At the r²SCAN level, Na3CoO2 (space group P42/mnm) shows a largest single-site spin moment (m_max) of 1.739 μB.
According to GGA-PBEsol, Mo substituting for Ti (site 1 of 3) in Ti4CoCu3 (space group P4mm) (1 in 16) has a substitution energy E_sub of 0.23 eV.
At the r²SCAN level, the (100) face of ordered In0.8Ga0.2P (space group I-4, No. 82) (13.7 Å thick film) shows a CBM depth below vacuum of 3.53 eV.
At the OFR2 level, Al-site In in SrNi3Al2 (space group P6/mmm, No. 191) (1 in every 12 substituted) (remark: doubtful: it includes the strain energy of another functional's geometry) shows a substitution energy E_sub of 0.80 eV.
At the GGA-PBEsol level, UGeTe (space group I4/mmm) shows a mean atomic volume of 23.3 Å3/atom. When UGeTe (I4/mmm) is measured, the volume is 24.73 Å³/atom (diffraction).
At the r²SCAN level, a neutral O interstitial in Ca2Ir2GaSi (space group P4mm) (24-atom cell) shows a largest atomic shift in the host crystal of 0.216 Å.
According to r²SCAN, the (100) face of RbKCaH4 (space group I4mm, No. 107) (6.6 Å thick film) has a CBM depth below vacuum of 0.57 eV.
According to GGA-PBEsol, Rb2PdPtO4 (space group Amm2, No. 38) has an average DOS within approximately ±0.2 eV of the Fermi level of 0.776 states/eV per atom, a G_Hill of 12.89 GPa, an E_VRH of 33.97 GPa, a ν (Hill average) of 0.318, a longitudinal sound velocity vl (polycrystalline) of 3.044 km s⁻¹ and a transverse elastic wave velocity in the polycrystal of 1.573 km s⁻¹.
According to MACE-MPA-0 (machine-learned potential), Sr2ZrMnO6 (space group Fm-3m, No. 225) (remark: not the ground state) has a bulk modulus K of 148 GPa.
According to OFR2, the (001) face of trirutile zinc tantalate (4.6 Å thick film) has an IP of 7.67 eV.
According to GGA-PBEsol, As-site P (site 2 of 3) in Sr2MnCu3As4 (space group P-4m2, No. 115) (1 in every 16 substituted) (remark: not the ground state) has a unit-cell parameter a of 4.275 Å, a lattice parameter c of 10.04 Å, an average distance from the dopant site to its 4 nearest neighbors of 2.379 Å and a ΔV_atom/V_atom of -0.557 %.
According to r²SCAN, a neutral vacant Sb site (site 1 of 4) in Ga5AlSb6 (space group Pmm2, No. 25) (24-atom cell, μi = μi(pure element)) (remark: doubtful) has a formation enthalpy of 3.24 eV.
According to DFT-LDA, a two-dimensional crystal of tellurium disulfide (space group C2, No. 5) (2L) has a hole conductivity effective mass (directional harmonic mean) of 1.236 m0.
According to HSE, BaTiO3 (space group C2/m) has a calculated VBM–CBM gap of 5.41 eV. In experiments on BaTiO3 (perovskite, P4mm), the band gap is 3.3 eV (approximate).
At the PET-MAD-S 1.6 (machine-learned potential) level, Mg2CdHgSeTe3 (space group Pm, No. 6) shows a bulk modulus K of 39 GPa.
According to rMS-RPBEl, Zr-site W in ZrNbCo4 (space group F-43m, No. 216) (1 in every 4 substituted) has an average DOS within approximately ±0.4 eV of the Fermi level of 1.119 states/eV per atom, a spin polarization near EF of -6.53 %, a total spin moment per cell of 20.5 μB and a largest single-site spin moment (m_max) of 1.414 μB.
At the rev-vdW-DF2 level, Al2Ga4SeS5 (space group Cm, No. 8) shows a mean atomic volume of 22.4 Å3/atom.
At the HSE level, NbW2AlN4 (space group Pm) shows an average DOS within approximately ±0.4 eV of the Fermi level of 0.229 states/eV per atom.
At the LAK level, Tl2O2ClBr (space group Pmm2, No. 25) shows a calculated lowest direct bandgap of 1.400 eV.
According to r2SCAN+rVV10, SrBi2O6 (space group P-31m, No. 162) has a hole conductivity effective mass (directional harmonic mean) of 3.757 m0.
According to r²SCAN, neutral Ti on the Ge site (4-fold site) in La2TiIr4Ge3 (space group P-4m2, No. 115) (30-atom supercell) has an average nearest-neighbor outward relaxation at the defect site of -0.075 Å and a largest atomic shift in the host crystal of 0.108 Å.
According to MACE-MPA-0 (machine-learned potential), Fe-site Mn in WFePd6 (space group P4/mmm, No. 123) (1 in every 4 substituted) has a substitution energy E_sub of -0.86 eV.
At the r²SCAN level, the neutral Ag self-interstitial in Au3Ag2 (space group P4/m, No. 83) (30-atom simulation cell, Au-rich chemical potentials) shows a formation enthalpy of 3.59 eV.
At the HISS level, the (100) surface of Rb2PdH4 (space group P42/mnm) (14.5 Å film) shows an IP of 5.62 eV.